Simulation summary

Experimentally, Ca (Fm-3m) has a bulk modulus of 17.6 GPa. Calculations on fcc Ca (#225) with LDA yield a B_0 of 19 GPa.
Calculations on PtSe2 (#164) with PBE (remark: it relaxed far from the starting structure) yield a ΔE_f of -0.4 eV atom⁻¹.
Experimentally, ZrO2 (monoclinic, P21/c) has a highest zone-centre phonon of 753 cm⁻¹ (powder, Raman spectroscopy). With r²SCAN0, we obtain for cubic ZrO2 (#225) (remark: without LO-TO splitting) an ω_max(Γ) of 594 cm^-1.
Experimentally, AgGaTe2 (I-42d) has a band gap of 1.32 eV (chalcopyrite, 298 K, direct). With HSEsol, we obtain for AgGaTe2 (I-42d) a calculated E_g of 1.2 eV.
When CdF2 (Fm-3m) is measured, the longitudinal speed of sound is 4.838 km/s (fluorite, 295 K, Hill average of single-crystal constants, ultrasonic pulse), the transverse speed of sound is 2.26 km/s (fluorite, 295 K, Hill average of single-crystal constants, ultrasonic pulse) and the Debye temperature is 322.7 K (fluorite, 295 K, from elastic constants, Hill average of single-crystal constants, ultrasonic pulse). With revPBE, we obtain for fluorite CdF2 (Fm-3m) a v_L of 4.37 km s⁻¹, a transverse sound speed c_T of 1.95 km s⁻¹ and a Debye temperature (Θ_D) of 256 K.
Measurements on YSb (Fm-3m) find a bulk modulus of 58 GPa. Calculations on rock-salt YSb with MS2 yield a B_0 of 62 GPa.
Measurements on MgCu2 (Fd-3m) find a = 7.03 Å (C15 (Cu2Mg type)). Calculations on MgCu2 (#227) with optB86b-vdW yield a cell parameter a of 6.998 Å.
Experimentally, Cs3Sb2Br9 (P-3m1) has a band gap of 2.36 eV (trigonal). With HSE06, we obtain for Cs3Sb2Br9 (P-3m1) a calculated direct gap E_g^dir of 2.59 eV.
When YMnO3 (P63cm) is measured, the ordered moment is 3.09 μB (hexagonal ferroelectric, for Mn, 1.5 K, neutron powder diffraction). Calculations on hexagonal YMnO3 (#185) with PBE+D3 yield a spin magnetic moment of Mn of 3.04 Bohr magnetons.
With r²SCAN+D3, we obtain for pyrite-type RuO2 a spin magnetic moment of Ru of 0.52 Bohr magnetons.
When InCl3 (C2/m) is measured, a = 6.415, b = 11.09, c = 6.292 Å (229.99 K, X-ray diffraction, on the paper's own axes). With HSE06, we obtain for InCl3 (#12) a cell parameter a of 6.520 Å, a b lattice parameter of 11.290 Å, a lattice parameter c of 7.095 Å and a crystallographic angle β of 106.27 deg.
Experiment gives Nb2CAs (P63/mmc) a bulk modulus of 224 GPa (MAX phase). Calculations on Nb2CAs MAX phase (P63/mmc) with revPBE+D3 yield a B_0 of 229 GPa.
In the lab, CaSnO3 (Pnma) shows a bulk modulus of 162.6 GPa (single crystal, single-crystal X-ray diffraction under pressure). Calculations on perovskite CaSnO3 with r2SCAN yield a B_0 of 166 GPa.
Calculations on K3Cr2P3S12 (#14) with r²SCAN+D3 yield a ΔE_f of -0.9 eV atom⁻¹.
With optB88-vdW, we obtain for Ga2Sn2S5 (#33) a ΔE_f of -0.7 eV atom⁻¹.
With PBE0, we obtain for beta-Ag2MoO4 (remark: the highest polar mode's) a zone-center TO phonon frequency of 802 cm^-1.